Simulation summary

compound; space group; system; method; remark; result; observed
Gd-Ir-In compound GdIrIn; No. 157; Pt substituting for Ir (Pt_Ir) (next to 6 Gd and 3 In), sublattice concentration 1/9; PBEsol; -; "lattice constant a 7.445 Å; c-axis lattice parameter 3.946 Å; average distance from the dopant site to its 9 nearest neighbors 2.963 Å; relative change in mean atomic volume 0.366 %"; -
KZnP; -; (11-20) film, about 10 Å thick (on the ordered crystal's own axes), with Rb for the outermost K; HISS; -; computed bandgap 2.03 eV; -
yttrium scandium gallium selenide Y3Sc2GaSe6; No. 8; -; r²SCAN; -; volume 23.1 Å³ per atom; -
LiPoO2Br(010); No. 11; film 4.1 angstroms in thickness; HSEsol; doubtful: it includes the strain energy of another functional's geometry; γ_surf 0.36 J m⁻²; -
Pt3TiTeSe7; Cm; sheet, 1 layer; r²SCAN+D3(BJ); -; ΔH_f -0.50 eV per atom; -
Ag-In compound Ag13In2; No. 2; -; r²SCAN; -; density of states within about 0.4 eV of the Fermi energy 0.266 states/eV per atom; -
VLiSi2O6 pyroxene(001); -; film 7.4 angstroms in thickness; r²SCAN; -; magnetic moment per atom 0.20 μ_B/atom; -
ruthenium boride RuB2; -; slab model of the (100) surface, thickness ≈ 10 Å, Fe substituted for the outermost Ru; PBEsol; -; "mean nearest-neighbour (NN) spacing 1.872 Å; height difference Δz between the highest and lowest atoms 8.322 Å; distance from a substituent to the closest unsubstituted atom of the slab 1.955 Å"; -
palladium nickel antimonide PdNiSb; No. 216; (110) slab, film 4.1 angstroms in thickness; r²SCAN+rVV10; -; γ_surf 1.41 J m⁻²; -
tin germanide SnGe2; No. 12; (100) slab, 18.9-Å-thick slab passivated with hydrogen; r²SCAN+rVV10; -; electron affinity (EA) 4.14 eV; -
Co-Pd-Ni compound CoPd2Ni; No. 160; -; PET-OMat-S (machine-learned potential); -; ΔH_f 0.07 eV per atom; -
CuSc4C2Sb; No. 187; neutral Sc-site vacancy (V_Sc) (site 2 of 2), 32-atom supercell, referenced to the pure elements; MACE-MPA-0 (machine-learned potential); -; formation enthalpy 3.51 eV; -
Y2Sc3InN6; Pm; neutral In-on-Sc antisite (site 2 of 3), 24-atom cell; r²SCANh; -; "computed widest gap in the density of states around E_F 1.841 eV; computed HOMO-LUMO gap 1.841 eV"; -
TaWS2Se2; R3m; -; r²SCAN+D3(BJ); -; density of states within about 0.4 eV of the Fermi energy 0.345 states/eV per atom; -
titanium zinc nitride Ti3ZnN; No. 63; C substituting for N (C_N), sublattice concentration 1/6; r²SCAN+rVV10; -; substitution energy E_sub 2.16 eV; -
CsCoF3; P63/mmc; (11-20) surface, 9.3 Å film; r²SCAN+rVV10; -; magnetic moment per atom 0.60 μ_B/atom; -
MgAl2O4; Cmcm; P substituting for Mg, 10% P; r²SCAN; doubtful; computed widest gap in the density of states around E_F 2.353 eV; -
GeO2(110); No. 12; film 11.3 angstroms in thickness; HSE06; -; γ_surf 1.76 J m⁻²; -
Zr3Ti3CoSeS; P-6; -; r²SCAN; -; "transverse acoustic velocity v_T in polycrystalline form 3.539 km/s; elastic Debye temperature θ_D 458.0 K"; -
cobalt nickel germanide CoNi6Ge4; No. 156; -; PBEsol; -; density of states within about 0.4 eV of the Fermi energy 0.565 states/eV per atom; -
Nb-Au compound Nb3Au2; No. 139; Ga substituting for Au (Ga_Au), sublattice concentration 1/10; optB88-vdW; -; density of states within about 0.4 eV of the Fermi energy 0.622 states/eV per atom; -
lanthanum rhodium platinum phosphide La2RhPtP2; No. 156; -; r²SCAN+SOC; -; density of states within about 0.4 eV of the Fermi energy 0.446 states/eV per atom; -
CaRhIn4; Pmma; Zn substituting for In (next to 2 Ca, 8 In and 2 Rh), 1 in 16; SevenNet-l3i5 (machine-learned potential); -; substitution energy E_sub 0.09 eV; -
zinc blende ZnSe; -; Ni substituting for Zn (Ni_Zn), doped with 25% nickel; LDA+U; -; "cell spin magnetic moment 1.952 μB; largest atomic spin magnetic moment 1.171 μB"; -
C11b PdTi2(101); -; film 5.9 angstroms in thickness; mBEEF; doubtful: it includes the strain energy of another functional's geometry; γ_surf 2.09 J m⁻²; -
Ti-Pd-Pb compound TiPdPb; No. 216; neutral Pb-on-Pd antisite (Pb_Pd), cell size N_atoms = 24; PBEsol+DMFT; -; "largest long-lived d-shell local moment in the paramagnetic state 0.412 μB; largest instantaneous d-shell magnetic moment 1.684 μB"; -
Hf3CoGa3; C2/m; -; PET-OMat-S (machine-learned potential); without LO-TO splitting; highest Γ-point phonon frequency 267 1/cm; -
CaCu5-type Pt5Nd; -; Sc substituting for Nd (Sc_Nd), sublattice concentration 1/6; PBEsol; -; substitution energy E_sub 1.07 eV; -
Nb-Mn compound Nb6Mn7; No. 166; (10-11) slab, film 12.4 angstroms in thickness; PBEsol; -; γ_surf 3.19 J m⁻²; -
Ta6Nb5; C2/m; -; PBEsol; without LO-TO splitting; highest Γ-point phonon frequency 200 1/cm; -
Y-Zn compound YZn3; No. 62; (001) slab, film 9.9 angstroms in thickness; BEEF-vdW; -; density of states within about 0.2 eV of the Fermi energy 0.716 states/eV per atom; -
chalcostibite CuSbS2; No. 62; -; Hartree-Fock; -; "computed widest gap in the density of states around E_F 7.347 eV; computed HOMO-LUMO gap 7.347 eV"; optical gap 1.4 eV (taken as an indirect edge, at an unstated temperature, by diffuse reflectance, on a powder)